Crystal; Space group; observed; Method; V/N [Å³/atom]
rhombohedral IrPt₂AgO₆; R3, rhombohedral; -; HISS+SOC; 11.3
InAl4P3As2; Imm2; -; PET-MAD-S 1.6 (machine-learned potential); 22.4
triclinic Al₇P₄Sb₂As; P1, triclinic; -; revTPSS; 23.1
orthorhombic Ba₂ZnBi₂; Ibam, orthorhombic; volume 36.96 Å³/atom (200 K, diffraction); PET-OMat-S (machine-learned potential); 39.0
trigonal Fe₂Te; P3̄m1, trigonal; -; rVV10; 18.3
orthorhombic Ti₆MoCo₅; Cmmm, orthorhombic; -; MACE-MPA-0 (machine-learned potential); 13.6
orthorhombic Ag₃BiTe₄; Pmn2₁, orthorhombic; -; PBEsol; 32.4
hexagonal TiPdIn; P6̄2m, hexagonal; -; LDA; 16.5